PBEsol run on B20 NiSi in P213 finished: bulk elastic modulus = 201 GPa [experiment: bulk modulus = 161 GPa (powder, diamond anvil cell XRD at room temperature)]
SevenNet-l3i5 (machine-learned potential) run on monoclinic GdInGa2O6 in Cm finished: bulk elastic modulus = 106 GPa